We ran GGA-PBEsol on ZnPtF6 [R-3] (+0.5% uniaxial strain along [11-20]) and found that its V/N is 12 Å^3/atom. Measurements on unstrained ZnPtF6 (R-3) find a volume of 12.37 Å³/atom (diffraction). We ran GGA-PBEsol on hexagonal Sc2CuGeN4 [No. 187] (fixed Sc2CuSiN4 cell) and found that its DOS within ~0.2 eV of E_F is 0.408 states/eV per atom. We ran r²SCAN on orthorhombic Sr4Sc2Co2O9 [No. 69] and found that its theoretical band gap on the k-point mesh, which may exceed the true gap (0 if below 0.1 eV) is 1.61 eV. When δ-WN is calculated with r²SCAN, the average electron speed at the Fermi level is 7.230 10⁵ m/s. When orthorhombic MnSiO4 [No. 65] (biaxially strained by +1% in the (001) plane) is calculated with GGA-PBE, the V/N is 9 Å^3/atom. When trigonal Au5Ag3Sn8 [No. 164] is calculated with PET-OMat-S (machine-learned potential), the Voigt–Reuss–Hill shear modulus is 14.85 GPa, the VRH-averaged elastic modulus E is 41.36 GPa, the stiffness matrix element C11 is 75.29 GPa, the stiffness matrix element C12 is 60.91 GPa, the stiffness matrix element C13 is 46.93 GPa and the stiffness matrix element C33 is 124.1 GPa. We ran GGA-PBEsol on cubic Y2O3 (biaxially strained by -1.2% in the (001) plane) and found that its effective mass of electrons is 0.52 m_0. When WS2 [P63/mmc] is calculated with HSE, the theoretical E_gap is 1.4 eV. When it is measured, the band gap is 1.35 eV (indirect).